According to HSE06 hybrid DFT, PbZnCu2Se4 (I-4) (under an applied pressure of 4 GPa) has a cell volume per atom of 22.7 A^3/atom.
At the r2SCAN meta-GGA level, Ru3Nb2Y (P4/mmm) shows a DOS within ~0.2 eV of EF of 0.787 states/eV per atom, an intraband plasma frequency ωp (isotropic average) of 3.406 eV, an ab-plane unscreened plasma frequency of 3.323 eV, an unscreened plasma frequency along c of 3.566 eV, a product of resistivity and electron mean free path, averaged over directions of 15.12 10⁻¹⁶ Ω m² and a resistivity–mean free path product in the basal plane of 18.87 10⁻¹⁶ Ω m².
At the MACE-MPA-0 (machine-learned potential) level, Bi2Mn2Ba (I4/mmm) (under an applied pressure of 1.5 GPa) shows a cell volume per atom of 26.9 A^3/atom.
At the DFT (PBEsol) level, SnGaCu (F-43m) shows a lowest optical-branch frequency at the BZ center (negative for an imaginary mode) of 129.2 1/cm, an e-ph coupling constant of 0.548 and a mean free path of electrons at 300 K of 10.43 nm.
According to DFT (PBEsol), Ca2AsSb2 (Immm) has a cell volume per atom of 26.3 A^3/atom.
According to DFT-LDA, GaKPH (P3m1) has a bulk modulus B of 42 GPa.
According to PET-OMAD-S (machine-learned potential), L21 InCu2Zr has a bulk modulus B of 120 GPa.
According to DFT-LDA, Pt3ZrS8 (P-3m1) (remark: without LO-TO splitting) has an ω_max(Γ) of 349 1/cm.
At the TM level, AuYNa2I5Br (P1) (remark: doubtful: it includes the strain energy of another functional's geometry) shows an enthalpy of formation of -1.28 eV per atom.
At the MS0 level, Al3BP4 (P-4m2) shows an enthalpy of formation of -0.55 eV per atom.
According to r2SCAN+D3(BJ), Sb4Se4TeS (P2/m) has a mean Te–neighbor distance (6 nearest neighbors) of 3.080 Å and a mean S–neighbor distance (6 nearest neighbors) of 2.966 Å.
According to SCAN, Al6AgCuTi4 (C2/m) has a DOS within ~0.4 eV of EF of 0.480 states/eV per atom.
At the MS1 level, InGaP2 (Pmc21) (remark: doubtful: it includes the strain energy of another functional's geometry) shows an enthalpy of formation of -0.31 eV per atom.
According to DD-r2SCANH, SrZrSO6 (P312) (+3.6% shear strain between [11-20] and [0001]) has a calculated electronic band gap of 5.40 eV.
At the DFT (PBEsol) level, GaAl2P2As (P3m1) (+2% uniaxial strain along [11-20]) shows a cell volume per atom of 21.4 A^3/atom.
At the r2SCAN+D3(BJ) level, β-gallium monoselenide (-1% biaxial strain parallel to (10-10)) shows a lowest optical-branch frequency at the BZ center (negative for an imaginary mode) of 19.33 1/cm.
According to DFT (PBEsol), CdMg3TeS3 (R3m) (+1% axial strain along [11-20] at fixed cross-section) has a calculated electronic band gap of 1.52 eV.
At the HSE06 hybrid DFT level, InCoF6 (R-3) shows a largest local magnetic moment (spin contribution) of 3.338 Bohr magnetons.
At the HSE12s level, WSbO4 (Pnc2) shows a DOS within ~0.4 eV of EF of 0.250 states/eV per atom.
At the DFT (PBEsol) level, B2 CuPd (Pm-3m) (under an applied pressure of 4 GPa) (remark: without LO-TO splitting) shows an ω_max(Γ) of 233 1/cm.
At the PET-OMAD-S (machine-learned potential) level, Zn2Pb2STe2Se (Pm) shows a lowest optical-branch frequency at the BZ center (negative for an imaginary mode) of 25.59 1/cm.
At the r2SCAN+rVV10 level, LuO3 (Cmcm) (-2% biaxial strain parallel to (001)) shows a cell volume per atom of 10.8 A^3/atom.
At the DFT (PBEsol) level, MgPb3Sn2Te6 (C2/m) shows a calculated direct band gap of 0.495 eV.
According to HSE06 hybrid DFT, Al4InN5 (Imm2) has a calculated direct band gap of 3.450 eV. As measured, Al0.8In0.2N (alloy, P63mc) has a band gap of 4.24 eV (film, along c, 300 K, spectroscopic ellipsometry).
According to r2SCAN meta-GGA, Sb2CrO2Te3 (I4/mmm) (on the lattice of Sb2CrO2Se3) has a DOS within ~0.2 eV of EF of 0.403 states/eV per atom, a spin polarisation of the electronic states near the Fermi level of 30.91 % and a largest local magnetic moment (spin contribution) of 3.063 Bohr magnetons.
At the DFT-LDA level, Zr3S2Se4 (R3) (+2% axial strain along [0001] at fixed cross-section) shows a calculated direct band gap of 1.027 eV.
At the MS0 level, GaAl2P3 (P3m1) shows a calculated direct band gap of 2.705 eV.
According to DFT (PBEsol), delafossite CoPdO2 (R-3m) (+2.4% biaxial strain parallel to (0001)) has a cell volume per atom of 10.4 A^3/atom.
According to DFT-LDA, AlNiCrTi (F-43m) has a net spin moment of 0.26 μB/atom.
According to WC, TiNb2HfC4 (P2/m) has a DOS within ~0.2 eV of EF of 0.321 states/eV per atom.
At the SevenNet-l3i5 (machine-learned potential) level, SnMgCl6 (R-3) shows a lowest optical-branch frequency at the BZ center (negative for an imaginary mode) of 84.89 1/cm.
At the DFT-LDA level, ZrIrSb (F-43m) shows an enthalpy of formation of -0.98 eV per atom.